{"compound": "B4Se4ClF3", "space_group": "No. 38", "method": "rVV10", "volume [Å^3/atom]": 21.6}
{"compound": "Zr3Pt6Fe2Co", "space_group": "No. 12", "method": "PET-OMat-S (machine-learned potential)", "volume [Å^3/atom]": 15.6}
{"compound": "Hf4SnPbAs6", "space_group": "No. 121", "system": "-0.8% equibiaxial strain in (100)", "method": "HSE06 hybrid DFT", "volume [Å^3/atom]": 20.1}
{"compound": "Bi2Te3", "space_group": "No. 8", "method": "DFT-LDA", "volume [Å^3/atom]": 33.7, "measured": "Bi2Te3 (R-3m): volume = 33.95 Å³/atom (diffraction)"}
{"compound": "ordered Mg0.5Cd0.25Zn0.25Te0.5Se0.5", "space_group": "No. 25", "method": "r2SCAN meta-GGA", "volume [Å^3/atom]": 29.2}
{"compound": "ordered In0.25Al0.75P0.5Sb0.25As0.25", "space_group": "No. 38", "system": "at 3 GPa", "method": "r2SCAN meta-GGA", "volume [Å^3/atom]": 23.5}
{"compound": "Pb3ZnS4", "space_group": "No. 123", "method": "PET-OMat-S (machine-learned potential)", "volume [Å^3/atom]": 25.2}
{"compound": "Co3Si2", "space_group": "No. 166", "method": "optPBE-vdW", "volume [Å^3/atom]": 12.1}
{"compound": "HfTaNi4Si4", "space_group": "No. 65", "method": "GGA-PBEsol", "volume [Å^3/atom]": 12.9}
{"compound": "Sc2Ta3TiFe6", "space_group": "No. 107", "method": "GGA-PBEsol", "volume [Å^3/atom]": 13.8}
{"compound": "Mg2Sc2Au3Zn", "space_group": "No. 115", "method": "SG4", "volume [Å^3/atom]": 17.8}
{"compound": "Sr2Se3", "space_group": "I41md", "method": "HSE06 hybrid DFT", "volume [Å^3/atom]": 28.4}
{"compound": "W2Co3Al", "space_group": "No. 65", "method": "r²SCAN+SOC", "volume [Å^3/atom]": 12.4}
{"compound": "Cu2GeTe3", "space_group": "No. 44", "system": "+1% equibiaxial strain in (010)", "method": "r2SCAN meta-GGA", "volume [Å^3/atom]": 27.2}
{"compound": "Ta4W", "space_group": "No. 166", "method": "AM05", "volume [Å^3/atom]": 17.1}
{"compound": "magnesite (MgCO3)", "space_group": "R-3c", "system": "at 15 GPa", "method": "DFT-LDA", "volume [Å^3/atom]": 8.1, "measured": "MgCO3 (R-3c) at ambient pressure: volume = 9.30 Å³/atom (diffraction)"}